First-principles data

1. ordered W0.75Mo0.25S2 (space group Imm2): GFN1-xTB (tight binding) calculated minimum direct energy gap 1.603 eV; vs measured: W0.75Mo0.25S2 (alloy, P63/mmc): band gap 2.27 eV (1 layer, 300 K, scanning tunnelling spectroscopy)
2. Ca2 Mo1 O6 Zn1 (space group I4/m): GGA-PBEsol me* 2.02 m_0
3. Bi1 Ca6 N2 Si1 (space group Fm-3m): AM05 V/N 22.2 A^3/atom
4. NiPd3 (space group Pm-3m), on the lattice of Al3Ni: GGA-PBE D(E) averaged from about 0.2 eV below to about 0.2 eV above EF 1.798 states/eV per atom, spin polarization near the Fermi level -54.88 %, Hill-averaged shear modulus GH 58.74 GPa, polycrystalline Young's modulus (Hill) 158.7 GPa, C11 224.6 GPa, C12 154.1 GPa
5. Co1 Ni2 Si3 Zr3 (space group P3m1), (0001)-plane biaxial strain: -3%: PET-MAD-S 1.6 (machine-learned potential) V/N 16.2 A^3/atom
6. Ti3VO8 (space group C2/m), +3% uniaxial strain along [010]: SevenNet-0 (machine-learned potential) E_strained − E_unstrained 5.968 meV/atom, axial stress under uniaxial loading (tensile positive) 6.293 GPa
7. ReMn5Pt2 (space group Amm2), -0.8% uniaxial strain along [001]: MACE-MPA-0 (machine-learned potential) E_strained − E_unstrained 0.545 meV/atom, axial stress under uniaxial loading (tensile positive) -1.621 GPa
8. ordered Sc0.5Ga0.5N (space group R-3m), +1% biaxial strain parallel to (10-10), zero out-of-plane strain: GGA-PBE (remark: without LO-TO splitting) maximum zone-center phonon frequency (no LO-TO splitting) 603 1/cm